Simulation summary

[r²SCAN] BaMgSi (P4/nmm): lattice constant a = 4.650 Å, lattice constant c = 7.862 Å, density = 3.706 g/cm³, mean distance to the nearest neighbour = 3.031 Å; vs observed: a = 4.61, c = 7.87 Å (diffraction), density 3.76 g/cm³ (anti-PbFCl type, from cell volume, X-ray)
[r²SCAN] YCuBC (P4/nmm): lattice constant a = 3.574 Å, lattice constant c = 7.889 Å, density = 5.776 g/cm³, mean distance to the nearest neighbour = 1.890 Å
[r²SCAN] Ga3B2As5 (R3m): lattice constant a = 3.764 Å, lattice constant c = 46.56 Å, density = 5.278 g/cm³, mean distance to the nearest neighbour = 2.237 Å
[r²SCAN] HgGa4Sb4Te (R3m), -1% uniaxial strain along [11-20]: lattice constant a = 4.378 Å, lattice constant c = 54.32 Å, density = 6.084 g/cm³, mean distance to the nearest neighbour = 2.660 Å, shortest distance from Ga to its first shell of neighbours = 2.632 Å, longest distance from Ga to its first shell of neighbours = 2.672 Å
[r²SCAN] AgInTe2O8 (C2/m): lattice constant a = 8.810 Å, lattice constant b = 5.926 Å, lattice constant c = 7.352 Å, density = 5.243 g/cm³, mean distance to the nearest neighbour = 1.884 Å, β of the conventional cell = 91.11 °
[HSE06] Li10N3Br (P-6m2), -1% biaxial strain in the (0001) plane: lattice constant a = 7.260 Å, lattice constant c = 3.844 Å, density = 1.811 g/cm³, mean distance to the nearest neighbour = 2.020 Å, shortest distance from Br to its first shell of neighbours = 2.851 Å, longest distance from Br to its first shell of neighbours = 2.851 Å; vs observed: unstrained Li10N3Br (P-6m2): a = 7.416, c = 3.865 Å (powder X-ray diffraction)
[r²SCAN] CaMg2Bi2 intermetallic (P-3m1), +1.5% biaxial strain in the (0001) plane: lattice constant a = 4.819 Å, lattice constant c = 7.637 Å, density = 5.479 g/cm³, mean distance to the nearest neighbour = 3.026 Å, shortest distance from Bi to its first shell of neighbours = 2.948 Å, longest distance from Bi to its first shell of neighbours = 3.341 Å; vs observed: unstrained CaMg2Bi2 (Al2CaSi2 type, P-3m1): a = 4.73, c = 7.68 Å (X-ray diffraction), density 5.8 g/cm³ (direct density measurement)
[r²SCAN] V7Cr intermetallic (I4/mmm): lattice constant a = 4.181 Å, lattice constant c = 11.88 Å, density = 6.536 g/cm³, mean distance to the nearest neighbour = 2.552 Å